Computed values

Calculations on layered lithium nickel oxide with SevenNet-0 (machine-learned potential) yield a volume of 8.7 Å^3/atom. Calculations on AgLiTe [Pnma] with LDA yield a calculated E_gap of 0.45 eV. Calculations on TiPtSSe3 [P3m1] with r2SCAN+rVV10 yield an electronic DOS in a window of about ±0.2 eV centered on the Fermi energy of 0.262 states/eV per atom. With PBEsol, we obtain for HfNbTi2O8 [P422] ((100)-plane biaxial strain: -2.4%, cell clamped out of plane) a calculated E_gap of 0.00 eV. With LDA, we obtain for MnNbSi2 [P21] (under uniaxial strain of +1.6% in the [010] direction) an electronic DOS in a window of about ±0.2 eV centered on the Fermi energy of 0.804 states/eV per atom, a degree of spin polarisation around EF of -9.42 % and a largest local spin magnetic moment μ_spin of 0.509 Bohr magnetons. With LAK, we obtain for LaOs4Bi12 [Im-3] an electronic DOS in a window of about ±0.4 eV centered on the Fermi energy of 0.339 states/eV per atom. With r2SCAN, we obtain for Li2CrMnO4 [C2/c] a largest local spin magnetic moment μ_spin of 3.710 Bohr magnetons. With HSE06, we obtain for YScInN3 [P3m1] a calculated E_gap of 2.26 eV. With PBEsol, we obtain for ordered Sn0.5Si0.5O2 [P-6m2] a mass per unit volume of 2.602 g/cm³, a mean NN distance of 1.688 Å, a unit-cell parameter a of 5.752 Å, a unit cell dimension c of 9.391 Å and an average distance from the Sn site to its 4 nearest neighbors of 1.908 Å. With PBE, we obtain for Na4MgAu [I422] (+3% biaxial strain in the (110) plane) an electronic DOS in a window of about ±0.2 eV centered on the Fermi energy of 0.405 states/eV per atom, a strain energy Es of 6.072 meV per atom and a mean in-plane normal stress in the tension-positive convention of 1.059 GPa. Calculations on MnPTe3 [C2] with rev-vdW-DF2 yield a volume of 26.2 Å^3/atom. With PET-MAD-S 1.6 (machine-learned potential), we obtain for AgCuPdSb [F-43m] (cell parameters taken from AgCuPdAl) (remark: without LO-TO splitting) a maximum zone-center phonon frequency (no LO-TO splitting) of 204 cm-1. Calculations on Ag5CuSn2 [Pmm2] with PET-OMat-S (machine-learned potential) yield a volume of 18.7 Å^3/atom. With WC, we obtain for cubic zirconia a calculated minimum direct band gap of 3.712 eV. When ZrO2 (monoclinic, P21/c) is measured, the smallest direct gap is 5.3 eV (electron energy loss spectroscopy). With HSE06@PBE, we obtain for Al2AsSb [R3m] (-1.5% uniaxial strain along [0001]) a calculated E_gap of 1.09 eV. Calculations on RbPt2S3 [R-3m] with r2SCAN yield an electron effective mass m* of 0.50 m0. Calculations on W3ZrGeSi7 [I4mm] with PET-OMAD-S (machine-learned potential) yield a G_Hill of 134.4 GPa, a Young's modulus (Voigt–Reuss–Hill average) of 325.5 GPa, an elastic constant C11 of 379.1 GPa, an elastic constant C12 of 54.54 GPa, an elastic constant C13 of 105.6 GPa and an elastic constant C33 of 405.5 GPa. Calculations on CsCdBr3 [P63/mmc] (+3.6% shear strain between [11-20] and [1-100]) with PBE yield a calculated minimum direct band gap of 2.892 eV. Measurements on unstrained CsCdBr3 (P63/mmc) find an optical gap of 4.1 eV (experimental value quoted from earlier work). Calculations on Sc7Cl10 [C2/m] (-1% biaxial strain in the (001) plane) with PBEsol yield a unit-cell parameter a of 18.60 Å, a unit cell dimension b of 3.463 Å, a unit cell dimension c of 12.29 Å, a mass per unit volume of 2.810 g/cm³, a mean NN distance of 2.501 Å and a shortest Sc–X distance (X in the first shell) of 2.421 Å. Measurements on Sc7Cl10 (C2/m) find a = 18.62, b = 3.537, c = 12.25 Å (single crystal, single-crystal X-ray diffraction, on the paper's own axes). Calculations on rhombohedral barium titanate (-0.8% biaxial strain parallel to (0001)) with HSE06 yield a calculated E_gap of 3.99 eV. In experiments on unstrained BaTiO3 (P4mm), the band gap is 3.1 eV (powder, diffuse reflectance). Calculations on LaLuAl2O6 [Imm2] with PBEsol (remark: doubtful) yield a hole conductivity effective mass (directional harmonic mean) of 0.996 m0. With MACE-MPA-0 (machine-learned potential), we obtain for rock-salt mercury telluride [Fm-3m] (starting from the P3121 structure) (remark: doubtful: the cell's symmetry or starting geometry may have kept it from a lower structure) a volume of 29.5 Å^3/atom. Measurements on HgTe (F-43m) find a volume of 33.70 Å³/atom (diffraction). With TPSS, we obtain for high quartz (silica) (at 2.5 gigapascals) an electron effective mass m* of 0.53 m0. Measurements on SiO2 (amorphous) find an electron mass of 0.5 m_e (film, tunnelling effective mass, thermally grown thin oxide, Fowler-Nordheim tunnelling). Calculations on ordered AlP0.5As0.5 [R3m] (cell parameters taken from Ga2PAs) with PBEsol yield an electron effective mass m* of 0.31 m0.